Calculated properties

* WSSe in P-3m1, P-3m1 order with 15% unlike pairs: optB88-vdW theoretical energy gap 0.82 eV [experimental value: WSSe (P3m1): optical gap 1.84 eV (film, 1 layer, photoluminescence band centre)]